Calculated properties

We ran r2SCAN+U on FeCa3O5 (#71) and found that its volume is 12.5 Å³ per atom.

When BiZnRb (#194) is calculated with r2SCAN, the volume is 36.2 Å³ per atom.

We ran r2SCAN on VTaP (#62) and found that its volume is 13.8 Å³ per atom.

When ReLa2PbO6 (#2) is calculated with r2SCAN, the volume is 17.0 Å³ per atom.

As measured, TaSe2 (P63/mmc) has a volume of 21.58 Å³/atom (diffraction). We ran optB86b-vdW on 2H-tantalum diselenide (#194) and found that its volume is 21.8 Å³ per atom.

When ThRb2I6 (#225) is calculated with HSEsol, the volume is 46.8 Å³ per atom.

Experimentally, PtMnF6 (R-3) has a volume of 13.30 Å³/atom (diffraction). We ran HSE06 on PtMnF6 (#148) and found that its volume is 14.3 Å³ per atom.

Experiment gives CsCdPO4 (P21) a volume of 17.27 Å³/atom (100 K, diffraction). We ran r2SCAN on CsCdPO4 (cesium cadmium phosphate) (#147) and found that its volume is 18.3 Å³ per atom.